Simulation summary

MACE-MPA-0+D3(BJ) (machine-learned potential) predicts that Zn5Cd2O7 (R3m) has a C44 of 21.57 GPa.
GGA-PBEsol predicts that Zn3Hg5CdMg3S12 (P31m) has an average electron effective mass of 0.11 m_0.
rSCAN gives the Ag_Cd defect in MgCdSSe (P3m1) (1-in-9 replacement) a theoretical largest energy gap near the Fermi level of 1.902 eV and a theoretical energy separation between the highest filled and lowest empty states of 0.000 eV.
WC gives rock-salt LuS (Fm-3m) a V/N of 18.8 Å³ per atom. As measured, it has a volume of 18.85 Å³/atom (diffraction).
DFT-LDA predicts that a sheet of 1T-TaS2 (P-3m1) (4 layers) has a near-Fermi-level density of states (DOS, window half-width ≈ 0.2 eV) of 0.531 states/eV per atom.
GGA-PBEsol gives the (010) surface of InGa3P4 (Cm) (7.8 Å film) an average nearest-neighbor distance of 2.355 Å, a film thickness measured between the outermost atomic centers of 6.607 Å and a shortest interatomic distance of 2.316 Å.
PET-MAD-S 1.6 (machine-learned potential) predicts that In2PSb (Cm) has a Hill-averaged shear modulus G_H of 24.98 GPa, a Hill Young's modulus E_H of 64.68 GPa, a polycrystalline Poisson's ratio ν (Hill average) of 0.295, an empirical Vickers hardness estimate of 3.771 GPa, a v_L (polycrystal) of 4.026 km s⁻¹ and a transverse acoustic velocity v_T in polycrystalline form of 2.171 km s⁻¹.
GGA-PBEsol predicts that D019 SnTi3 has a near-Fermi-level density of states (DOS, window half-width ≈ 0.2 eV) of 1.025 states/eV per atom.
MACE-MPA-0 (machine-learned potential) predicts that the neutral Va_O defect (next to 3 In and 1 Zn) in IGZO (InGaZnO4) (R3m) (28-atom cell, μ_i = μ_i(pure element)) has a defect formation energy of 4.59 eV.
r2SCAN meta-GGA gives the (11-20) CrMo3N4 surface (P-6m2) (film 5.6 angstroms in thickness) (remark: doubtful) a near-Fermi-level density of states (DOS, window half-width ≈ 0.2 eV) of 0.523 states/eV per atom.
r2SCAN meta-GGA gives the (1 0 0) face of titanium orthosilicate (TiSiO4) (C2/m) (film 8.9 angstroms in thickness) a VBM depth below vacuum of 6.02 eV.
GGA-PBEsol gives CdTiO3 (R3c) a V/N of 11.2 Å³ per atom. Experimentally, CdTiO3 (Pna21) has a volume of 11.03 Å³/atom (diffraction).
vdW-DF-cx gives W substituting for Ta in M-type LuTaO4 (C2/c) (1 in 4) a total spin magnetic moment of the cell of 1 μ_B and a largest local magnetic moment (spin contribution) of 0.693 μ_B.
SevenNet-0 (machine-learned potential) predicts that the (0 0 1) rutile hafnium oxide surface (P42/mnm) (film 6.4 angstroms in thickness) has a surface energy σ of 1.49 J/m2.
PBE0 predicts that the Se_Br defect (site 1 of 2) in Li3Cl2Br (P3m1) (12.5% Se doping) has a theoretical largest energy gap near the Fermi level of 4.242 eV, a theoretical energy separation between the highest filled and lowest empty states of 0.000 eV and a largest local magnetic moment (spin contribution) of 0.519 μ_B.
GGA-PBE gives the (110) surface of zinc-blende AlP (F-43m) (11.7 Å film) a theoretical VBM–CBM gap of 1.28 eV. When bulk AlP (F-43m) is measured, the band gap is 2.43 eV.
LDA+SOC gives a 2D sheet of ReMoS4 (Pm) (layer count 1) a near-Fermi-level density of states (DOS, window half-width ≈ 0.2 eV) of 0.500 states/eV per atom.
HSE06 hybrid DFT gives Al4Ga3InP6As2 (Cm) (remark: doubtful: it includes the strain energy of another functional's geometry) a Ga2Al2P3As–In2Al2P3As mixing energy (Amm2 endmembers as reference) of 8.176 meV per atom.
rVV10 predicts that NiO8ICl (R3) has a formation energy from the elements of -0.16 eV per atom.
SCAN predicts that the Bi_S defect in molybdenite (molybdenum disulfide) (P63/mmc) (doped at 1 in 16, biaxially strained by +3.6% in the (0001) plane) (remark: doubtful: the moment doesn't fit the electron count, so bands are partly filled on this k-mesh) has a theoretical energy separation between the highest filled and lowest empty states of 0.000 eV.
MACE-MPA-0 (machine-learned potential) predicts that MoZrNa2O6 (R3) has a bulk elastic modulus of 100 GPa.
SevenNet-l3i5 (machine-learned potential) gives the (0 1 0) face of HZO (HfZrO4) (P21/m) (film 3.6 angstroms in thickness) a surface energy σ of 0.81 J/m2.
GGA-PBEsol gives the neutral Va_Mo defect (site 2 of 2) in molybdenum mononitride (MoN) (P63/mmc) (32-site supercell, μ_Mo at the Mo-rich limit) a defect formation energy of 0.42 eV.
GGA-PBEsol predicts that a (010) thin film of ReW (~9 Å slab cut parallel to {110} of the cubic parent structure, with Ru occupying the outermost Re sites) has a near-Fermi-level density of states (DOS, window half-width ≈ 0.2 eV) of 1.285 states/eV per atom.
DFT-LDA predicts that Au3Rb2KSb2 (R-3m) has a transverse acoustic velocity v_T in polycrystalline form of 1.256 km s⁻¹ and a Θ_D (elastic) of 136.8 K.
GGA-PBE gives the (1 1 0) AlNiAg surface (I4mm) (film 8.5 angstroms in thickness) a near-Fermi-level density of states (DOS, window half-width ≈ 0.2 eV) of 0.455 states/eV per atom.
GGA-PBE predicts that a (110) film of RuAl (about 11 Å thick, with Si for the outermost Al) has a near-Fermi-level density of states (DOS, window half-width ≈ 0.2 eV) of 0.768 states/eV per atom.
GGA-PBE gives In4AsPSb2 (Pm) a V/N of 32.2 Å³ per atom.
PET-OMAD-S (machine-learned potential) predicts that MoHfAs4 (Cm) has a V/N of 17.9 Å³ per atom.
GGA-PBEsol predicts that the (11-20) MgBC surface (P-6m2) (film 8.5 angstroms in thickness) has a surface energy σ of 1.76 J/m2.
r2SCAN meta-GGA gives the B_C defect (next to 2 Mo and 4 W) in MoWC2 (Pmm2) (1-in-16 replacement) a near-Fermi-level density of states (DOS, window half-width ≈ 0.4 eV) of 0.221 states/eV per atom.
GGA-PBE gives the (11-20) face of lanthanum yttrium oxide (LaYO3) (P-3m1) (film 3.8 angstroms in thickness) a VBM depth below vacuum of 4.22 eV.